DFT results

BeZnS₂ [P3m1, No. 156], uniaxially strained by +1% along [0001]
functional: rSCAN
volume: 17.0 Å³ per atom

fluorite-type PtAl2 [Fm-3m], +1.5% biaxial strain in the (110) plane
functional: MEAM (force field)
volume: 17.9 Å³ per atom
experiment: unstrained PtAl2 (Fm-3m): volume 17.20 Å³/atom (diffraction)

copper, pressure: 4.5 GPa
functional: PBEsol
volume: 11.0 Å³ per atom
experiment: Cu (Fm-3m) at ambient pressure: volume 11.81 Å³/atom (diffraction)

ScIn₂GaN₄ [R3̄m, No. 166]
functional: PET-OMat-S (machine-learned potential)
volume: 11.9 Å³ per atom

zinc-blende boron nitride, uniaxially strained by +1.2% along [001]
functional: PBE
volume: 6.0 Å³ per atom
experiment: unstrained BN (F-43m): volume 5.91 Å³/atom (diffraction)

zinc-blende boron phosphide
functional: PBE+D3(BJ)
volume: 11.4 Å³ per atom
experiment: volume 11.77 Å³/atom (diffraction)

fluorite CdF2 [Fm-3m], -0.8% biaxial strain in the (001) plane
functional: LDA
volume: 12.4 Å³ per atom
experiment: unstrained CdF2 (Fm-3m): volume 13.03 Å³/atom (diffraction)

rorisite (CaFCl) [P4/nmm, No. 129], pressure: 4 GPa
functional: PBE
volume: 16.6 Å³ per atom
experiment: CaFCl (P4/nmm) at ambient pressure: volume 17.23 Å³/atom (diffraction)

PtRh [I41/amd]
functional: PBEsol
volume: 14.3 Å³ per atom

InAuCuSb [P3m1, No. 156]
functional: PW91
volume: 21.4 Å³ per atom

CaCAs2 [R-3m]
functional: LDA
volume: 28.1 Å³ per atom

Mg₃InC [Pm3̄m, No. 221]
functional: PET-OMat-S (machine-learned potential)
volume: 18.2 Å³ per atom

CaF2-type nickel disilicide, pressure: 10 GPa
functional: CHGNet 0.3.0 (machine-learned potential)
volume: 12.4 Å³ per atom
experiment: NiSi2 (Fm-3m) at ambient pressure: volume 13.17 Å³/atom (diffraction)

indium nitride, pressure: 15 GPa
functional: PBEsol
volume: 14.1 Å³ per atom
experiment: InN (P63mc) at ambient pressure: volume 15.39 Å³/atom (diffraction)

KLi₂Sb [Fm3̄m, No. 225]
functional: LDA
volume: 21.4 Å³ per atom

L12 AgPd₃
functional: PBE
volume: 15.9 Å³ per atom

platinum(II) sulfide [P4₂/mmc, No. 131], pressure: 4 GPa
functional: PET-MAD-S 1.6 (machine-learned potential)
volume: 18.0 Å³ per atom
experiment: PtS (P42/mmc) at ambient pressure: volume 18.36 Å³/atom (diffraction)

AuGa2 [Fm-3m]
functional: PBE+D3
volume: 19.0 Å³ per atom
experiment: volume 18.57 Å³/atom (diffraction)

hexagonal close-packed lutetium, uniaxially strained by -2% along [0001]
functional: r2SCAN
volume: 28.6 Å³ per atom
experiment: unstrained Lu (P63/mmc): volume 29.69 Å³/atom (diffraction)

Ru₂CuAl [Pmm2, No. 25]
functional: PBE
volume: 13.6 Å³ per atom

rock-salt yttrium arsenide [Fm3̄m, No. 225]
functional: r2SCAN
volume: 24.7 Å³ per atom
experiment: volume 24.21 Å³/atom (diffraction)

InGa2AlP4 [P-4m2]
functional: LDA
volume: 21.2 Å³ per atom

orthorhombic thallium iodide
functional: PBE
volume: 42.3 Å³ per atom
experiment: volume 38.86 Å³/atom (diffraction)

rhombohedral germanium telluride
functional: PET-OMat-S (machine-learned potential)
volume: 28.3 Å³ per atom
experiment: GeTe (Fm-3m): volume 27.27 Å³/atom (diffraction)